Computed values

With PBEsol, we obtain for ilmenite-type ZnSnO3 (R-3) (+3% biaxial strain in the (0001) plane, other dimensions held) an electron effective mass m* of 0.15 m₀.
Calculations on sulvanite-type TaCu3S4 (P-43m, No. 215) with PBE yield an electron effective mass m* of 1.30 m₀.
With r2SCAN+D3(BJ), we obtain for K4Ga4SSe7 (P3m1) an atomic volume of 29 A^3/atom.
With PBEsol, we obtain for Mg3Zn5O8 (Pm) a computed minimum direct band gap of 1.610 eV.
Calculations on a sheet of HgZnBr4 with LDA yield an E_vac − E_CBM of 4.8 eV.
Calculations on InS (P-6m2, No. 187) (+3% biaxial strain in the (0001) plane) with PET-MAD-S 1.6+D3(BJ) (machine-learned potential) (remark: without LO-TO splitting) yield a highest Γ-point phonon frequency of 281 cm^-1. As measured, unstrained InS (Pnnm) has a highest zone-centre phonon of 317.6 cm⁻¹ (single crystal, 300 K, Raman scattering).
With r2SCAN+D3(BJ), we obtain for ZrHfS4 (P-1, No. 2) an atomic volume of 22 A^3/atom.
Calculations on Ga3InSeS3 (P3m1, No. 156) with GW (G₀W₀@PBE) yield a computed minimum direct band gap of 2.071 eV.
With RPBE, we obtain for Ca3SSe2 (P-6m2, No. 187) (P-6m2 order with 25% unlike pairs) a computed energy gap of 2.1 eV.
With r²SCAN, we obtain for MnS2 (Pa-3) a spin polarization around the Fermi energy of -86.36 % and a largest single-site spin moment (m_max) of 1.176 μB. In the lab, MnS2 (pyrite, Pa-3) shows an ordered moment of 5 μB (for Mn).
With PBE, we obtain for Ti3HfO8 (Immm, No. 71) (+2% uniaxial strain along [010], other dimensions held) an E_strained − E_unstrained of 5.280 meV per atom and a uniaxial stress σ (positive in tension) of 7.615 GPa.
Calculations on ZnSe with GLLB-SC yield a computed energy gap of 2.4 eV. When it is measured, the band gap is 2.7 eV (zincblende, 298 K).
With PBE, we obtain for zinc-blende GaBi (F-43m) an atomic volume of 34 A^3/atom.
With vdW-DF-C09, we obtain for Zr2Hf2C3N (R-3m, No. 166) (+0.5% biaxial strain in the (0001) plane) a density of states N(E) averaged over approximately EF ± 0.2 eV of 0.147 states/eV per atom.
With rVV10, we obtain for MoVCl6 (P-31m, No. 162) a density of states N(E) averaged over approximately EF ± 0.2 eV of 0.585 states/eV per atom, a spin polarization around the Fermi energy of 78.62 % and a largest single-site spin moment (m_max) of 1.439 μB.
With MACE-MPA-0 (machine-learned potential), we obtain for LiAuTe4 (P2/c, No. 13) a polycrystalline shear modulus in the Voigt-Reuss-Hill approximation of 8.57 GPa, an aggregate Young's modulus Y (VRH) of 22.92 GPa, a VRH Poisson's ratio of 0.338, an aggregate compressional wave velocity VP of 2.311 km s⁻¹, a polycrystalline shear wave velocity of 1.144 km s⁻¹ and a ΘD (elastic) of 122.8 K.